Simulation summary

DFT (PBEsol) predicts that diberyllium carbide in #225 (+1.6% (110) biaxial strain) has a frequency of the lowest Γ-point optical mode (negative values denote imaginary frequencies) of 589.2 1/cm, a mean high-frequency relative permittivity of 7.085 and a zero-frequency electronic refractive index (directional average) of 2.662. When unstrained Be2C (Fm-3m) is measured, the refractive index is 2.635.
DFT (PBEsol) gives Ga3PAsSb in #156 ((0001) biaxial strain, ε∥ = +1.5%, ε⊥ = 0) an average nearest-neighbor distance of 2.451 Å, a shortest Ga–neighbor distance in the first coordination shell of 2.373 Å and a longest Ga bond length in the first coordination shell of 2.657 Å.
SevenNet-0 (machine-learned potential) gives YIr2Si2 in I4/mmm (at 3 GPa) (remark: without LO-TO splitting) a maximum zone-center phonon frequency (no LO-TO splitting) of 432 1/cm.
DFT (PBEsol) gives ZnMgSSe in P3m1 (at 1.5 GPa) a mean atomic volume of 22 A^3/atom.
Tersoff (force field) gives SiGe in Cm (+0.8% biaxial strain in the (010) plane) a frequency of the lowest Γ-point optical mode (negative values denote imaginary frequencies) of 143.2 1/cm.
DFT (PBEsol) predicts that RuCu9Al2 in P-3m1 (at 2.5 GPa) has a mean atomic volume of 12 A^3/atom.
DFT (PBE) gives RuHfPb2O6 in #225 a mean atomic volume of 13 A^3/atom.
WC gives tritungsten carbide in #62 (remark: doubtful: it includes the strain energy of another functional's geometry) an E_form of 0.1 eV per atom.
DFT (PBE) gives SiSn in P3m1 (+3% biaxial strain in the (0001) plane) a DOS near EF (about ±0.2 eV) of 0.133 states/eV per atom, an energy relative to the unstrained structure of 14.45 meV per atom and an average in-plane stress (σxx + σyy)/2 (tensile > 0) of 2.753 GPa.
DFT (PBEsol) predicts that yttrium orthoniobate in #4 has a theoretical energy band gap of 2.8 eV. When YNbO4 (C2/c) is measured, the band gap is 4.1 eV.
rev-vdW-DF2 gives marcasite iron ditelluride in #58 an E_form of -0.2 eV per atom. Measurements on it find a formation enthalpy of -17.3 kcal/mol (ε, 298 K).
DFT (PBE) gives Hf2GeO6 in #164 an electron effective mass of 0.90 m_0.
SevenNet-l3i5 (machine-learned potential) gives SnO2 in P3221 a mean atomic volume of 18 A^3/atom. Experiment gives SnO2 (P42/mnm) a volume of 11.97 Å³/atom (diffraction).
PET-MAD-S 1.6 (machine-learned potential) gives CsCl-type InPd (remark: without LO-TO splitting) a maximum zone-center phonon frequency (no LO-TO splitting) of 133 1/cm.
r2SCAN meta-GGA predicts that TiMo3CN3 in P3m1 (+0.8% biaxial strain in the (0001) plane) has a unit cell dimension a of 2.899 Å, a lattice constant c of 11.17 Å, a volumetric mass density of 7.960 g/cm3, an average nearest-neighbor distance of 2.162 Å, a shortest Mo–neighbor distance in the first coordination shell of 2.144 Å and a longest Mo bond length in the first coordination shell of 2.253 Å.
DFT-LDA predicts that ordered Zr0.5Ti0.5Si in #47 has a DOS near EF (about ±0.2 eV) of 0.512 states/eV per atom and a Fermi velocity averaged over the Fermi surface of 4.624 10⁵ m/s.
MACE-MPA-0 (machine-learned potential) gives Ba2PbSnO6 in P4/mmm a mean atomic volume of 16 A^3/atom.
rev-vdW-DF2+U gives GeZr3O8 in Amm2 (remark: doubtful) a hole eff. mass (directional harmonic avg.) of 1.832 m_0.
AM05 predicts that LiTaO3 in P4/mbm has an energy relative to the R3c phase of 75.42 meV per atom.
PBE+D3 gives an ultrathin sheet of Sb2SSeI2 (-3% in-plane biaxial strain) a CBM depth below vacuum of 4.3 eV.
vdW-DF-cx predicts that AgLiTaNbO6 in R3 has an electron effective mass of 1.15 m_0.
r2SCAN meta-GGA gives Co3Te4 in #227 (+1% (001) biaxial strain) a DOS near EF (about ±0.4 eV) of 0.602 states/eV per atom, a degree of spin polarisation around EF of -33.83 % and a highest spin magnetic moment among all atomic sites of 1.448 μ_B.
DFT-LDA gives Li6O2ClBr in #123 (-2% (001) biaxial strain) a mean atomic volume of 11 A^3/atom.
DFT-LDA predicts that CuGaBr4 in C2/m (+1% uniaxial strain along [010]) has a mean atomic volume of 23 A^3/atom.
DFT-LDA gives CdCaS2O8 in #38 (uniaxial [100] strain of +2.4%, laterally clamped) (remark: doubtful) a hole eff. mass (directional harmonic avg.) of 3.323 m_0.
DFT (PBEsol) gives Al5NiW2 in #123 a DOS near EF (about ±0.2 eV) of 0.571 states/eV per atom, a degree of spin polarisation around EF of -15.07 % and a highest spin magnetic moment among all atomic sites of 0.100 μ_B.
SCAN predicts that BiTlGe2N4 in #82 has a theoretical energy band gap of 0.0 eV.
DFT (PBEsol) predicts that ordered CaBr1.5Cl0.5 in #6 (+1.2% axial strain in the [001] direction) has a theoretical energy band gap of 4.5 eV.
DFT (PBE) predicts that elemental iron in #139 ((100) biaxial strain, ε∥ = -3%, ε⊥ = 0) has a DOS near EF (about ±0.4 eV) of 1.276 states/eV per atom, a highest spin magnetic moment among all atomic sites of 1.317 μ_B and an average in-plane stress (σxx + σyy)/2 (tensile > 0) of -17.53 GPa. When unstrained Fe (γ (fcc)) is measured, the ordered moment is 0.7 μB (for Fe, precipitates in fcc copper, 1.5-4.6 K, neutron diffraction).
r2SCAN meta-GGA predicts that tantalum monophosphide in #187 (-1.5% (11-20) biaxial strain) has a lattice strain perpendicular to the (11-20) planes of 1.391 %.
DFT (PBE) gives Al5NiTi2 in #3 a theoretical energy band gap of 0.0 eV.
r²SCAN+D3(BJ) gives ordered Si1.5Ge0.5C in #186 a DOS near EF (about ±0.4 eV) of 0.210 states/eV per atom.